compound & symmetry & system & theory & remark & net magnetic moment [μB per atom] & observed \\
\hline
Ca1 Fe1 O6 Sb2 & R3 & - & AK13 & - & 0.40 & - \\
Mn1 Pd8 Pt2 & C2/m & spins ferromagnetic & HSE06 hybrid DFT & - & 0.76 & - \\
KNp2S6 & Immm & - & r2SCAN-L & - & 0.78 & - \\
Fe1 Na2 O6 Ru1 & R-3 & - & TM & - & 0.30 & - \\
La1 Ni1 O3 Rb1 & C2/m & - & r2SCAN meta-GGA & - & 0.00 & - \\
Al1 Cu1 Ru1 & Imma & -0.5% uniaxial strain along [001] & DFT (PBEsol) & - & 0.16 & - \\
Fe1 O4 Sr2 & I4/mmm & spins up-down-up-down & DFT-LDA & - & 0.00 & - \\
CsUAgS3 & Cmcm & - & r2SCAN meta-GGA & - & 0.33 & - \\
Cr1 Fe1 Ru2 Ta2 & C2/m & +4.5% uniaxial strain along [100] & WC & doubtful & 0.19 & - \\
Ag2 Fe6 Pd1 Pt1 & P4mm & on the lattice of Fe6PtPdNi2 & HSE06 hybrid DFT & - & 1.93 & - \\
Co7 Mn1 & I4/mmm & - & DFT (PBEsol) & - & 1.88 & - \\
Co4 Mn3 Ni5 & Pmm2 & - & DFT (PBEsol) & - & 1.00 & - \\
Fe1 Mn2 Sn1 & P4/mmm & - & rMS-RPBEl & - & 2.07 & Fe1 Mn2 Sn1 (alloy, P63/mmc): saturation moment per atom 1.045 μB (5 K, neutron powder diffraction) \\
Co1 Fe1 Pd6 & P4/mmm & -2.25% biaxial strain in the (001) plane & MS-B86bl & doubtful: the run may have ended in a false, metastable or unconverged electronic or spin state & 0.92 & - \\
TmMg3 & Pm-3m & - & DFT-LDA & - & 0.30 & - \\
B2 cobalt monosilicide & - & - & r2SCAN meta-GGA & - & 0.46 & - \\